Calculated properties

formula	space group	case	measured	functional	remark	result
Al3Ge2O14SbSr3	P321, no. 150	-	-	RS-DDH	-	theoretical largest spacing between adjacent energy levels near the Fermi level 6.938 eV; theoretical HOMO-LUMO energy gap ΔEHL 6.938 eV
scheelite-type lutetium orthovanadate	-	Ti-for-vanadium substitution, 1 of 4 replaced	undoped LuVO4 (I41/amd): band gap 3.79 eV (normal-incidence reflectance maximum)	HSE06	doubtful: a hybrid seldom loses a moment, so this one has probably kept a false state from its start	theoretical largest spacing between adjacent energy levels near the Fermi level 3.866 eV; theoretical HOMO-LUMO energy gap ΔEHL 0.000 eV; total magnetization of the cell 0.000 μB; largest local spin magnetic moment μ_spin 0.000 μB
Hf3S7SeZr	Pm, no. 6	Nb-for-Hf substitution (site 2 of 3), 1 of 6 replaced	-	LDA	doubtful	theoretical largest spacing between adjacent energy levels near the Fermi level 0.227 eV
Ba2BiNbO6	C2/c, no. 15	Ge-for-Bi substitution, 1 of 4 replaced	Ba2BiNbO6 (double perovskite, R-3): band gap 2.8 eV (film, 300 K, UV-vis-NIR absorption)	HSE06	-	theoretical largest spacing between adjacent energy levels near the Fermi level 2.356 eV; theoretical HOMO-LUMO energy gap ΔEHL 1.029 eV; total magnetization of the cell 1 μB; largest local spin magnetic moment μ_spin 0.158 μB
CsAsH	C2/m	Sb substituting for As, 1 in 12	-	r2SCAN+D3(BJ)-ATM	-	theoretical largest spacing between adjacent energy levels near the Fermi level 0.878 eV; theoretical HOMO-LUMO energy gap ΔEHL 0.878 eV
molybdenum oxytrichloride	P21/c, no. 14	Nb-for-Mo substitution, 1 of 8 replaced	-	PBEsol0	-	theoretical largest spacing between adjacent energy levels near the Fermi level 3.246 eV; theoretical HOMO-LUMO energy gap ΔEHL 3.246 eV; total magnetization of the cell 7 μB; largest local spin magnetic moment μ_spin 0.465 μB
orthorhombic beryllium silicon nitride	Pna21, no. 33	Na-for-Si substitution, 1 of 8 replaced	-	DSH	-	theoretical largest spacing between adjacent energy levels near the Fermi level 3.786 eV; theoretical HOMO-LUMO energy gap ΔEHL 1.357 eV; total magnetization of the cell 3 μB; largest local spin magnetic moment μ_spin 0.583 μB
In6NP5	P3m1, no. 156	Si-for-N substitution, 1 of 4 replaced	-	HSE06	-	theoretical largest spacing between adjacent energy levels near the Fermi level 0.242 eV; theoretical HOMO-LUMO energy gap ΔEHL 0.242 eV; largest local spin magnetic moment μ_spin 0.295 μB
chalcopyrite magnesium germanium phosphide	-	Si-for-Ge substitution, 1 of 10 replaced	undoped MgGeP2 (sphalerite, F-43m): band gap 2.0 eV	HISS	-	theoretical largest spacing between adjacent energy levels near the Fermi level 2.386 eV; theoretical HOMO-LUMO energy gap ΔEHL 2.386 eV
Cd3HgS2Te2	Amm2, no. 38	Bi-for-Hg substitution, 1 of 4 replaced	-	HSE06	-	theoretical largest spacing between adjacent energy levels near the Fermi level 1.228 eV; theoretical HOMO-LUMO energy gap ΔEHL 0.000 eV
sillimanite (Al2O5Si)	-	-	band gap 9.1 eV (single crystal, XPS valence edge plus core-level electron energy loss onset)	HISS	-	theoretical largest spacing between adjacent energy levels near the Fermi level 8.371 eV; theoretical HOMO-LUMO energy gap ΔEHL 8.371 eV
AlInS2	Pnma, no. 62	-	-	LDA	-	theoretical largest spacing between adjacent energy levels near the Fermi level 0.936 eV; theoretical HOMO-LUMO energy gap ΔEHL 0.936 eV
Al2In3NP4	Cm, no. 8	-	-	HSE06	-	theoretical largest spacing between adjacent energy levels near the Fermi level 0.376 eV; theoretical HOMO-LUMO energy gap ΔEHL 0.376 eV
RuSe4W2	P-1, no. 2	-	-	HSE06	-	theoretical largest spacing between adjacent energy levels near the Fermi level 1.088 eV; theoretical HOMO-LUMO energy gap ΔEHL 1.088 eV
gallium(II) sulfide	Pnnm, no. 58	Se-for-S substitution, 1 of 16 replaced	undoped GaS (β): band gap 2.5 eV (indirect)	HSE06	-	theoretical largest spacing between adjacent energy levels near the Fermi level 2.613 eV; theoretical HOMO-LUMO energy gap ΔEHL 2.613 eV
Ag2MgS4Ti	I-4, no. 82	P-for-S substitution, 1 of 16 replaced	-	HSE06	-	theoretical largest spacing between adjacent energy levels near the Fermi level 1.101 eV; theoretical HOMO-LUMO energy gap ΔEHL 0.944 eV; total magnetization of the cell 1 μB; largest local spin magnetic moment μ_spin 0.340 μB
C2CdCoO6	R-3, no. 148	-	-	HSE06	doubtful	theoretical largest spacing between adjacent energy levels near the Fermi level 4.342 eV
InSbO3	R3m	Pb substituting for Sb, 1 in 7	-	HSE06	-	theoretical largest spacing between adjacent energy levels near the Fermi level 2.811 eV; theoretical HOMO-LUMO energy gap ΔEHL 1.211 eV; total magnetization of the cell 1 μB; largest local spin magnetic moment μ_spin 0.150 μB
Pb8S7Se	Cmmm	-	-	optB88-vdW	-	theoretical largest spacing between adjacent energy levels near the Fermi level 0.417 eV; theoretical HOMO-LUMO energy gap ΔEHL 0.417 eV
InMoO4	P21/c, no. 14	-	-	HSE06	-	theoretical largest spacing between adjacent energy levels near the Fermi level 1.711 eV; theoretical HOMO-LUMO energy gap ΔEHL 1.711 eV; largest local spin magnetic moment μ_spin 0.571 μB
tin monosulfide	P4/m, no. 83	-	SnS (Pnma): band gap 1.08 eV (300 K, optical absorption)	r2SCAN+rVV10	-	theoretical largest spacing between adjacent energy levels near the Fermi level 0.527 eV; theoretical HOMO-LUMO energy gap ΔEHL 0.527 eV
Cs2Se4TlV	I-42m, no. 121	-	-	HSE06	-	theoretical largest spacing between adjacent energy levels near the Fermi level 2.582 eV; theoretical HOMO-LUMO energy gap ΔEHL 2.582 eV
Cd3Se2Te	Fdd2, no. 43	neutral Te monovacancy, periodic cell with 24 atoms	-	HSE06	-	theoretical largest spacing between adjacent energy levels near the Fermi level 1.603 eV; theoretical HOMO-LUMO energy gap ΔEHL 1.603 eV
Pb6SSe3Te2	Pmm2, no. 25	-	-	HSE06	-	theoretical largest spacing between adjacent energy levels near the Fermi level 0.717 eV; theoretical HOMO-LUMO energy gap ΔEHL 0.717 eV